DFT results

orthorhombic CoNaF₃ [Pnma, #62] | PBE+U | net magnetization 0.00 μB per atom
rhombohedral Sr₄GeSeTe₄ [R3m, #160] | optB88-vdW | calculated smallest valence-to-conduction band gap at the same k-point 1.027 eV
w-InN | DFT-PBE | lowest zone-centre optic mode frequency (negative when imaginary) 84.27 cm⁻¹
tetragonal CdRbSb [P4/nmm, #129], under biaxial strain of +2.4% in the (001) plane | DFT-r2SCAN (remark: without LO-TO splitting) | highest phonon wavenumber at q = 0 (without LO–TO splitting) 132 cm⁻¹
hexagonal Ag₂Ba₂CTe [P-6m2, #187] | revPBE+D3(BJ) | formation energy per atom 0.07 eV/atom
tetragonal SnPbBa₂O₆ [P4/mmm, #123] | DFT (LDA) (remark: doubtful) | average DOS within approximately ±0.2 eV of the Fermi level 0.056 states/eV per atom
orthorhombic Ni₃Sb₂O₇ [Cmc2₁, #36] | PBE+U | maximum atom-resolved spin moment 1.780 μ_B
orthorhombic ordered Hg₀.₂₅Zn₀.₇₅Se₀.₅Te₀.₅ [Pmm2, #25], uniaxial strain ε = +0.5% along [100] | Stillinger-Weber (force field) | lowest zone-centre optic mode frequency (negative when imaginary) 51.92 cm⁻¹
fcc Al | DFT-PBE | V/N 16.5 Å³/atom [expt.: volume = 16.41 Å³/atom (diffraction)]
cubic Li₂Mg [Fd-3m, #227], under biaxial strain of -1% in the (001) plane | DFT-PBEsol | density 1.083 g/cm^3 | mean nearest-neighbour distance 2.888 Å | minimum distance from Mg to its nearest neighbors 3.206 Å | longest center-to-vertex distance in the Mg coordination polyhedron 3.363 Å | strain component in the direction normal to (001) 0.762 %
cristobalite-like BPO₄, uniaxial strain ε = -0.5% along [100] | DFT-r2SCAN | E(ε) − E(0) 0.223 meV atom⁻¹ | tension-positive uniaxial stress -0.631 GPa
In6PAs5 [Cm], -3% biaxial strain in the (100) plane | DFT-r2SCAN | longest center-to-vertex distance in the As coordination polyhedron 2.626 Å | strain component in the direction normal to (100) 3.202 %
FePt2Pd [P4/mmm], on the lattice of FePt2Ni | DFT-r2SCAN (remark: without LO-TO splitting) | highest phonon wavenumber at q = 0 (without LO–TO splitting) 264 cm⁻¹
trigonal Sn₅SiGe₆ [P31m, #157], under biaxial strain of -1% in the (0001) plane | PET-OMat-S (machine-learned potential) | V/N 28.0 Å³/atom
rhombohedral CrInO₃ [R3c, #161], under biaxial strain of +2% in the (10-10) plane | vdW-DF2 | net magnetization 0.60 μB per atom
ordered WS₀.₅Se₁.₅, two-dimensional crystal | DFT-r2SCAN | m_e* 0.33 m0
vacancy-ordered double perovskite MoCs₂Cl₆ | MACE-MPA-0 (machine-learned potential) | V/N 34.8 Å³/atom [expt.: volume = 29.58 Å³/atom (293 K, diffraction)]
cubic PbGe [F-43m, #216] | RPBE | V/N 35.6 Å³/atom
orthorhombic BiCuSCl₂ [Cmcm, #63], uniaxial strain ε = -1% along [010] | DFT-PBE (remark: without LO-TO splitting) | highest phonon wavenumber at q = 0 (without LO–TO splitting) 310 cm⁻¹
tetragonal PtPd [P4/mmm, #123], lattice fixed to that of NiPt | SevenNet-0 (machine-learned potential) (remark: without LO-TO splitting) | highest phonon wavenumber at q = 0 (without LO–TO splitting) 240 cm⁻¹
BiSbTe₃, two-dimensional crystal, ε_biax = +1% in plane | HSE06@PBE | ionization energy 5.38 eV
cubic VP [Fm-3m, #225] | DFT-PBE (remark: doubtful) | average DOS within approximately ±0.2 eV of the Fermi level 1.107 states/eV per atom | Fermi velocity averaged over the Fermi surface 3.981 10⁵ m/s
TiMo7 [P2/m] | EAM (force field) (remark: without LO-TO splitting) | highest phonon wavenumber at q = 0 (without LO–TO splitting) 308 cm⁻¹
TaWS4 [P-3m1] | PBE+D3(BJ) | density 7.535 g/cm^3 | mean nearest-neighbour distance 2.436 Å | lattice parameter a 3.227 Å | c-axis lattice parameter 24.09 Å | average distance from the Ta site to its 6 nearest neighbors 2.450 Å
K2Li3GaO4 [P21/c], -0.8% biaxial strain in the (001) plane | PET-OMat-S+D3(BJ) (machine-learned potential) | V/N 12.1 Å³/atom
FeCr2O4 [Fd-3m] | HSE03 | maximum atom-resolved spin moment 3.334 μ_B
wurtzite MgO [P6₃mc, #186] | DFT-PBE | lowest zone-centre optic mode frequency (negative when imaginary) 199.1 cm⁻¹
ZrTi2N3 [P-3m1] | DFT-r2SCAN (remark: without LO-TO splitting) | highest phonon wavenumber at q = 0 (without LO–TO splitting) 582 cm⁻¹
orthorhombic GeSe, uniaxial strain ε = -3% along [001] | rev-vdW-DF2 | longest center-to-vertex distance in the Ge coordination polyhedron 2.630 Å | average transverse strain 1.008 %
Nb2CN [P4/mmm] | optB88-vdW | V/N 11.2 Å³/atom
zinc-blende SiC | r2SCAN+D3(BJ) | E − E(P63mc, form 1) 0.00 meV atom⁻¹
fluorite-type CoSi₂ [Fm-3m, #225] | DFT-PBE | bulk modulus B 179 GPa [expt.: CoSi2 (Fm-3m): bulk modulus = 158 GPa (298 K, 660 A film on Si(100), from fitted C11 and C12, Brillouin scattering)]